{"compound": "LuPd3", "space_group": "Pm-3m", "method": "OFR2", "volume [Å3/atom]": 16.3, "experimental value": "volume 16.43 Å³/atom (diffraction)"}
{"compound": "antifluorite dilithium telluride", "method": "LDA", "volume [Å3/atom]": 21.3, "experimental value": "volume 22.93 Å³/atom (diffraction)"}
{"compound": "ReB4", "space_group": "P63/mmc", "method": "LDA", "volume [Å3/atom]": 7.8}
{"compound": "KAg2PS4", "space_group": "I-42m", "method": "rev-vdW-DF2", "volume [Å3/atom]": 22.4, "experimental value": "volume 22.56 Å³/atom (diffraction)"}
{"compound": "tetragonal Mn3Ta2O8", "space_group": "I41/a", "method": "B3LYP", "volume [Å3/atom]": 12.3, "experimental value": "volume 11.81 Å³/atom (100 K, diffraction)"}
{"compound": "Na3WO4Cl", "space_group": "P4/nmm", "method": "HSEsol", "volume [Å3/atom]": 16.3, "experimental value": "volume 16.83 Å³/atom (293 K, diffraction)"}
{"compound": "monoclinic Na2In2GeSe6", "space_group": "Cc", "method": "r2SCAN", "volume [Å3/atom]": 29.4, "experimental value": "volume 28.33 Å³/atom (293 K, diffraction)"}
{"compound": "CsCeCdSe3", "space_group": "Cmcm", "method": "RPBE", "volume [Å3/atom]": 37.4, "experimental value": "volume 32.91 Å³/atom (153 K, diffraction)"}
{"compound": "brunogeierite (iron(II) orthogermanate)", "method": "HSE06+D3", "remark": "D3 may have made this false", "volume [Å3/atom]": 10.5, "experimental value": "volume 10.63 Å³/atom (diffraction)"}
{"compound": "MnP-type PdGe", "space_group": "Pnma", "method": "r²SCAN+D4", "volume [Å3/atom]": 16.0, "experimental value": "volume 15.75 Å³/atom (diffraction)"}
{"compound": "Eu3Fe5O12", "space_group": "Ia-3d", "method": "r²SCANh", "volume [Å3/atom]": 12.1, "experimental value": "volume 12.20 Å³/atom (diffraction)"}
{"compound": "K4Nb2S11", "space_group": "Pca21", "method": "rVV10", "volume [Å3/atom]": 25.8, "experimental value": "volume 25.87 Å³/atom (293 K, diffraction)"}